crystal, symmetry, theory, result, lab value
BaZnS₂, Pnma, HSE06, high-frequency relative permittivity 5.06; refractive index (RI) 2.25; birefringence Δn 0.056; sub-bandgap reflectance 0.148; electronic polarizability 13.4 Å³ per formula unit, -
Li₄Al₃Ge₃O₁₂Br sodalite, -, HSE06, high-frequency relative permittivity 2.49; refractive index (RI) 1.58; birefringence Δn 0.000; sub-bandgap reflectance 0.050; electronic polarizability 25.7 Å³ per formula unit, -
Gd₆MoO₁₂, R3̄, r2SCAN and HSE06, high-frequency relative permittivity 4.32; ε_ion 24.6; refractive index (RI) 2.08; birefringence Δn 0.057; sub-bandgap reflectance 0.123; electronic polarizability 33.5 Å³ per formula unit, -
CaTi₂O₅, Pbam, r²SCAN, high-frequency relative permittivity 4.86; ε_ion 23.6; refractive index (RI) 2.21; birefringence Δn 0.268; sub-bandgap reflectance 0.141; electronic polarizability 12.7 Å³ per formula unit, -
α-eucryptite (LiAlSiO₄), R3, HSE06, high-frequency relative permittivity 2.44; refractive index (RI) 1.56; birefringence Δn 0.013; sub-bandgap reflectance 0.048; electronic polarizability 6.07 Å³ per formula unit, refractive index 1.586 (for visible light polarised along c); LiAlSiO4 (eucryptite): size of the birefringence 0.014 (at 589 nm)
disodium disulfate, P1̄, HSE06, high-frequency relative permittivity 2.22; refractive index (RI) 1.49; birefringence Δn 0.050; sub-bandgap reflectance 0.039; electronic polarizability 9.63 Å³ per formula unit, -
bismuth trisulfide, R3̄c, HSE06, high-frequency relative permittivity 11.4; refractive index (RI) 3.37; birefringence Δn 0.030; sub-bandgap reflectance 0.294; electronic polarizability 25.3 Å³ per formula unit, "Bi2S3 (orthorhombic, Pnma): electronic permittivity 10.9"
MgNbVO₆, P4₂nm, HSE06, high-frequency relative permittivity 6.20; refractive index (RI) 2.49; birefringence Δn 0.041; sub-bandgap reflectance 0.182; electronic polarizability 14.5 Å³ per formula unit, -
Ba₂Sr₃CaS₆, C2/m, r2SCAN and r2SCAN+rVV10, high-frequency relative permittivity 4.41; ε_ion 7.71; refractive index (RI) 2.10; birefringence Δn 0.002; sub-bandgap reflectance 0.126; electronic polarizability 43.2 Å³ per formula unit, -
BaMoF₆, P1̄, r2SCAN+U and HSE06, high-frequency relative permittivity 2.48; ε_ion 6.61; refractive index (RI) 1.57; birefringence Δn 0.053; sub-bandgap reflectance 0.050; electronic polarizability 9.17 Å³ per formula unit, -
La₃CuSiSe₇, P6₃, r2SCAN and r2SCAN+rVV10, high-frequency relative permittivity 7.57; ε_ion 7.30; refractive index (RI) 2.75; birefringence Δn 0.061; sub-bandgap reflectance 0.218; electronic polarizability 49.7 Å³ per formula unit, -
Cs₂CrF₆, Fm3̄m, r2SCAN+U and HSE06, high-frequency relative permittivity 2.15; ε_ion 3.09; refractive index (RI) 1.47; birefringence Δn 0.000; sub-bandgap reflectance 0.036; electronic polarizability 11.9 Å³ per formula unit, -
Cs2MnF6, Fm-3m, r2SCAN+U and HSE06, high-frequency relative permittivity 2.16; ε_ion 2.84; refractive index (RI) 1.47; birefringence Δn 0.000; sub-bandgap reflectance 0.036; electronic polarizability 11.9 Å³ per formula unit, -
ErAl3C3, P63/mmc, HSE06, high-frequency relative permittivity 9.23; refractive index (RI) 3.04; birefringence Δn 0.157; sub-bandgap reflectance 0.255; electronic polarizability 15.1 Å³ per formula unit, -
BaFe(CO₃)₂, P1̄, HSE06, high-frequency relative permittivity 2.87; refractive index (RI) 1.69; birefringence Δn 0.195; sub-bandgap reflectance 0.066; electronic polarizability 11.6 Å³ per formula unit, -
yttrium metaborate, Ibam, r²SCAN, high-frequency relative permittivity 3.06; ε_ion 5.15; refractive index (RI) 1.75; birefringence Δn 0.042; sub-bandgap reflectance 0.074; electronic polarizability 9.53 Å³ per formula unit, -
CaCoP2O7, P-1, r2SCAN+U and HSE06, high-frequency relative permittivity 2.85; ε_ion 5.88; refractive index (RI) 1.69; birefringence Δn 0.017; sub-bandgap reflectance 0.066; electronic polarizability 11.5 Å³ per formula unit, -
MgSnO3, I4/mcm, HSE06, high-frequency relative permittivity 3.64; refractive index (RI) 1.91; birefringence Δn 0.011; sub-bandgap reflectance 0.097; electronic polarizability 6.58 Å³ per formula unit, -
SbS₂, C2/m, r2SCAN and r2SCAN+rVV10, high-frequency relative permittivity 11.9; ε_ion 115; refractive index (RI) 3.46; birefringence Δn 0.836; sub-bandgap reflectance 0.304; electronic polarizability 13.1 Å³ per formula unit, -
Lu₂MgSe₄, Fd3̄m, HSE06, high-frequency relative permittivity 5.51; refractive index (RI) 2.35; birefringence Δn 0.000; sub-bandgap reflectance 0.162; electronic polarizability 26.6 Å³ per formula unit, -
KNaSmNbO₅, P4/nmm, r²SCAN, high-frequency relative permittivity 3.37; ε_ion 9.73; refractive index (RI) 1.84; birefringence Δn 0.057; sub-bandgap reflectance 0.087; electronic polarizability 14.0 Å³ per formula unit, -
Ba3Al10GeO20, C2/m, HSE06, high-frequency relative permittivity 2.94; refractive index (RI) 1.71; birefringence Δn 0.028; sub-bandgap reflectance 0.069; electronic polarizability 39.2 Å³ per formula unit, -
Nd₄Cu₂O₇, C2/m, r²SCAN, high-frequency relative permittivity 4.98; ε_ion 17.3; refractive index (RI) 2.23; birefringence Δn 0.123; sub-bandgap reflectance 0.145; electronic polarizability 26.2 Å³ per formula unit, -
Mg₂ZnTeO₆, R3, HSE06, high-frequency relative permittivity 3.45; refractive index (RI) 1.86; birefringence Δn 0.006; sub-bandgap reflectance 0.090; electronic polarizability 11.5 Å³ per formula unit, -